PET-MAD-S 1.6 (machine-learned potential) run on TeTi₃ [Pm3̄n] (remark: without LO-TO splitting) finished: highest-frequency Γ mode without LO–TO splitting = 304 cm⁻¹
DFT (PBEsol) run on Ru4Rh2NiAl7 [C2/m] (remark: without LO-TO splitting) finished: highest-frequency Γ mode without LO–TO splitting = 377 cm⁻¹
Stillinger-Weber (force field) run on ordered Hg₀.₂₅Zn₀.₇₅Se₀.₇₅Te₀.₂₅ [R3m] (remark: without LO-TO splitting) finished: highest-frequency Γ mode without LO–TO splitting = 321 cm⁻¹
PET-OMat-S (machine-learned potential) run on Mo₂SiTaW₂ [I4/mmm] (remark: without LO-TO splitting) finished: highest-frequency Γ mode without LO–TO splitting = 266 cm⁻¹
MACE-MPA-0 (machine-learned potential) run on LiPd₈ [I4/mmm] (remark: without LO-TO splitting) finished: highest-frequency Γ mode without LO–TO splitting = 315 cm⁻¹
DFT (PBEsol) run on Rh₇Tl [Fm3̄m] (remark: without LO-TO splitting) finished: highest-frequency Γ mode without LO–TO splitting = 247 cm⁻¹
SevenNet-0 (machine-learned potential) run on ordered Zn₀.₅Hg₀.₅Se₀.₇₅S₀.₂₅ [Pm] (remark: without LO-TO splitting) finished: highest-frequency Γ mode without LO–TO splitting = 261 cm⁻¹
PET-OMAD-S (machine-learned potential) run on ordered Mg₀.₃₇₅Zn₀.₆₂₅S₀.₇₅Te₀.₂₅ [P3m1] (remark: without LO-TO splitting) finished: highest-frequency Γ mode without LO–TO splitting = 363 cm⁻¹
PET-MAD-S 1.6 (machine-learned potential) run on H₆Rb₂Si [Fm3̄m] (remark: without LO-TO splitting) finished: highest-frequency Γ mode without LO–TO splitting = 1836 cm⁻¹; vs experimental value: highest zone-centre phonon = 1742 cm⁻¹ (powder, Raman)
HSE06 hybrid DFT run on CoCuTiZn [F4̄3m] (remark: without LO-TO splitting) finished: highest-frequency Γ mode without LO–TO splitting = 276 cm⁻¹
PET-OMat-S (machine-learned potential) run on ordered CuTe₀.₂₅Se₀.₂₅S₁.₅ [P1] (remark: without LO-TO splitting) finished: highest-frequency Γ mode without LO–TO splitting = 332 cm⁻¹
SevenNet-0 (machine-learned potential) run on Ti3HfO [Pm-3m] (remark: without LO-TO splitting) finished: highest-frequency Γ mode without LO–TO splitting = 211 cm⁻¹
PET-OMAD-S (machine-learned potential) run on Ga₃Pd₂RhSc₃ [P6̄2m] (remark: without LO-TO splitting) finished: highest-frequency Γ mode without LO–TO splitting = 251 cm⁻¹
DFT (PBEsol) run on orthopyroxene magnesium metagermanate, (001) in-plane biaxial strain of -0.75% (remark: without LO-TO splitting) finished: highest-frequency Γ mode without LO–TO splitting = 895 cm⁻¹; vs experimental value: unstrained MgGeO3 (Pbca): highest zone-centre phonon = 903 cm⁻¹ (powder, micro-Raman spectroscopy)
PET-OMAD-S (machine-learned potential) run on N₅Pb₂W₂ [C2/m] (remark: without LO-TO splitting) finished: highest-frequency Γ mode without LO–TO splitting = 917 cm⁻¹
PET-OMat-S+D3(BJ) (machine-learned potential) run on AuClS₂ [C222₁] (remark: without LO-TO splitting) finished: highest-frequency Γ mode without LO–TO splitting = 642 cm⁻¹
DFT (PBEsol) run on zinc titanium nitride [P3m1] (remark: without LO-TO splitting) finished: highest-frequency Γ mode without LO–TO splitting = 699 cm⁻¹
DFT (PBEsol) run on TaW4Mo4 [I4/mmm] (remark: without LO-TO splitting) finished: highest-frequency Γ mode without LO–TO splitting = 276 cm⁻¹
PET-MAD-S 1.6 (machine-learned potential) run on SSc₆SiTe₄ [C2/m] (remark: without LO-TO splitting) finished: highest-frequency Γ mode without LO–TO splitting = 375 cm⁻¹
PET-OMat-S (machine-learned potential) run on Fe₄GaN₂Zn [P6̄m2] (remark: doubtful: it relaxed to a cell whose proportions differ from the given one's by over 8%; without LO-TO splitting) finished: highest-frequency Γ mode without LO–TO splitting = 546 cm⁻¹
EAM (force field) run on PdNi4 [C2/m] (remark: without LO-TO splitting) finished: highest-frequency Γ mode without LO–TO splitting = 279 cm⁻¹
PET-OMat-S (machine-learned potential) run on AsPbSc₄Te₂ [P2/m] (remark: without LO-TO splitting) finished: highest-frequency Γ mode without LO–TO splitting = 224 cm⁻¹
MACE-MPA-0 (machine-learned potential) run on Bi₂O₆ScTi [R3] (remark: doubtful: it relaxed to a cell whose proportions differ from the given one's by over 8%; without LO-TO splitting) finished: highest-frequency Γ mode without LO–TO splitting = 558 cm⁻¹
r2SCAN meta-GGA run on Ti2Ni4AlGa [P4/mmm] (remark: without LO-TO splitting) finished: highest-frequency Γ mode without LO–TO splitting = 346 cm⁻¹